First-principles data

Within GFN1-xTB (tight binding), monoclinic Ga$_{6}$P$_{4}$AsSb (Cm) is found to have a mean atomic volume of 23.7 Å³/atom.
SnCO4 (I-4) was studied in MACE-MPA-0+D3(BJ) (machine-learned potential), where its lowest zone-centre optic mode frequency (negative when imaginary) equals 151.6 cm^-1.
Within PBE, monoclinic Al$_{6}$ZnSiN$_{8}$ (Pm) (under biaxial strain of -1.5% in the (010) plane) is found to have a static dielectric constant κ of 9.1.
Within MACE-MPA-0+D3(BJ) (machine-learned potential), orthorhombic VAlO$_{4}$ (Cmmm) (remark: without LO-TO splitting) is found to have an ω$_{max}$(Γ) of 768 cm^-1.
Within PBE, monoclinic ordered Sc$_{0.25}$In$_{0.25}$Al$_{0.5}$N (Pm) is found to have a mean atomic volume of 12.7 Å³/atom.
A two-dimensional structure of CuTe$_{2}$Br (at the lattice parameters of CuTe$_{2}$Cl) was studied in HSE06, where its calculated band-gap energy equals 1.85 eV.
Li4TaBiNb2O12 (R3) (+1.5% uniaxial strain along [0001]) was studied in PBE0@PBE, where its calculated smallest direct gap equals 4.354 eV.
alpha-Li$_{3}$Sb was studied in PBEsol, where its calculated smallest direct gap equals 1.811 eV. In experiments on Li3Sb (Fm-3m), the smallest direct gap is 3.1 eV (film, optical).
orthorhombic SnZnCu$_{2}$S$_{4}$ (Pmn2$_{1}$) was studied in LDA, where its calculated smallest direct gap equals 0.155 eV.
Within r2SCAN+D3(BJ), TaTiS3Te (P3m1) (at 0.5 GPa) is found to have a mean atomic volume of 21.1 Å³/atom.
monoclinic ordered Hf$_{0.75}$Zr$_{0.25}$S$_{1.75}$Se$_{0.25}$ (Cm) (-2.4% strain applied along the [010] axis) was studied in PBE+D3(BJ), where its direction-averaged hole mass m$_{h}$ (harmonic mean) equals 0.281 m₀, its strain-induced change in total energy equals 5.728 meV/atom and its uniaxial stress (+ tensile, − compressive) equals -3.467 GPa.
orthorhombic FeLi$_{2}$O$_{3}$ (Cmc2$_{1}$) was studied in PBEsol0, where its net magnetization equals 0.00 Bohr magnetons per atom.
In2BAlN4 (I-4) (+2% biaxial strain in the (001) plane, other dimensions held) was studied in PBEsol, where its electron effective mass m* equals 0.19 m₀.
Within PBEsol, hexagonal PbMgCu$_{4}$ (P$\bar{6}$m2) (P = 10 GPa) is found to have a lattice parameter a of 4.308 Å, a unit-cell parameter c of 5.159 Å, a ρ of 9.725 g/cc and a mean distance to the closest neighbouring atom of 2.472 Å.
orthorhombic ordered Hf$_{0.5}$Ti$_{0.5}$VO$_{4}$ (Cmm2) (under biaxial strain of -2% in the (010) plane) was studied in r2SCAN, where its largest on-site spin moment equals 1.032 Bohr magnetons, its strain-induced change in total energy equals 20.16 meV/atom and its direction-averaged in-plane stress σ$_{ip}$ (positive for tension) equals -14.46 GPa.
Within r2SCAN, a two-dimensional structure of ScSnSbSe$_{4}$ (remark: doubtful) is found to have an E$_{vac}$ − E$_{VBM}$ of 5.07 eV.
orthorhombic B$_{2}$Al$_{2}$P$_{3}$As (Amm2) was studied in PET-OMAD-S+D3(BJ) (machine-learned potential), where its ΔH$_{f}$ equals -0.17 eV per atom.
tetragonal NbInO$_{4}$ (P$\bar{4}$m2) (P = 6 GPa) was studied in MACE-MPA-0 (machine-learned potential), where its mean atomic volume equals 11.2 Å³/atom. In experiments on NbInO4 (P2/c) at ambient pressure, the volume is 11.96 Å³/atom (diffraction).
Within PET-OMat-S (machine-learned potential), BaSnSTe (Pmm2) is found to have a mean atomic volume of 35.7 Å³/atom.
Within PET-OMat-S+D3(BJ) (machine-learned potential), monoclinic W$_{2}$GaCuO$_{8}$ (P2) is found to have an arithmetic mean of the Voigt and Reuss shear moduli of 70.04 GPa, an E$_{VRH}$ of 183.1 GPa, a VRH Poisson's ratio of 0.307, a longitudinal wave speed c$_{L}$ in a polycrystal of 5.649 km s⁻¹, a v$_{t}$ (polycrystal) of 2.979 km s⁻¹ and a Debye temperature from elastic wave velocities of 445.5 K.
Within PBE, orthorhombic CoRh$_{2}$Si$_{4}$ (Pnma) is found to have a ΔH$_{f}$ of -0.62 eV per atom.
InAl2F9 (P4/mmm) (at 1.5 GPa) was studied in mBJ, where its direction-averaged hole mass m$_{h}$ (harmonic mean) equals 3.817 m₀.
Within PBE, orthorhombic TiSiO$_{4}$ (Cmmm) is found to have a calculated smallest direct gap of 1.106 eV.
Within rev-vdW-DF2, monoclinic ordered Sn$_{0.75}$Ge$_{0.25}$O (C2/m) (P = 3 GPa) is found to have an electron effective mass m* of 0.33 m₀.